At the AM05 level, P1 W1 (space group P6_3/mmc, no. 194) shows an atomic volume of 14.1 Å^3/atom. As measured, P1 W1 (Pnma) has a volume of 14.39 Å³/atom (diffraction).
According to r2SCAN meta-GGA, Mg2RhCuO6 (space group R3) (+2% uniaxial strain along [11-20]) has a c lattice constant of 13.36 Å, a density ρ of 5.172 g/cm3, an average nearest-neighbor distance of 1.951 Å, a min. Rh–1NN distance of 1.925 Å, a longest Rh bond length in the first coordination shell of 2.018 Å and a mean transverse strain ε_trans of -0.651 %.